Benchmark for LaNi4B (P6/mmm)

Volume. Calculations give 12.88 Å³/atom with r²SCAN, 13.08 Å³/atom with PBE and 12.73 Å³/atom with r²SCAN+rVV10. Measurements give 13.90 Å³/atom (diffraction).

Lattice constant c. Calculations give 6.932 Å with r²SCAN and 6.998 Å with PBE. Measurements give 6.99 Å (298 K) and 7.036 Å (diffraction).

Lattice constant a. Calculations give 5.089 Å with PBE and 5.074 Å with r²SCAN. Measurements give 5.122 Å (298 K) and 5.232 Å (diffraction).